We ran r²SCAN on BSi₂As (space group I4̄2d) (+1% biaxial (100) strain at constant perpendicular cell length) and found that its calculated band gap is 0.28 eV.

We ran HSE06 on Pb3Zn2Se5 (space group R3m) (+1% biaxial strain in the (0001) plane) and found that its calculated band gap is 1.27 eV.

We ran r²SCAN on HZnOF (space group Pnma) (shear strain of +3% between the [100] and [010] directions) and found that its calculated band gap is 3.40 eV. Measurements on unstrained HZnOF (Pna21) find an optical gap of 3.25 eV (298 K, indirect transition assumed, UV-Vis Tauc plot).

We ran r2SCAN-L on In₃GaSe₂S₂ (space group R3m) (-1.5% strain applied along the [112̄0] axis) and found that its calculated band gap is 1.08 eV.

We ran B3PW91 on SrNiSeO6 (space group P312) (at 4 GPa) and found that its calculated band gap is 3.38 eV.

We ran DD-RSH-CAM on lithium metaaluminate (space group R3̄m) and found that its calculated band gap is 7.65 eV.

We ran PBEsol on RbScTe2 (space group P63/mmc) and found that its calculated band gap is 0.73 eV.

When Cs₃Br₂I (space group P3̄m1) is calculated with HSEsol, the calculated band gap is 4.74 eV.

We ran LDA on CsK₂OCl (space group P4/mbm) (fixed RbK₂OCl cell) and found that its calculated band gap is 0.33 eV.

When MgPtO₃ (space group Cmcm) is calculated with PBEsol, the calculated band gap is 1.52 eV.

When WOCl4 (space group I4) (+1% biaxial strain in the (001) plane, other dimensions held) is calculated with HSE06, the calculated band gap is 2.58 eV.

We ran TPSSh on chalcopyrite silver aluminum disulfide and found that its calculated band gap is 2.84 eV. When AgAlS2 (I-42d) is measured, the band gap is 3.19 eV (single crystal, 300 K, thermoreflectance).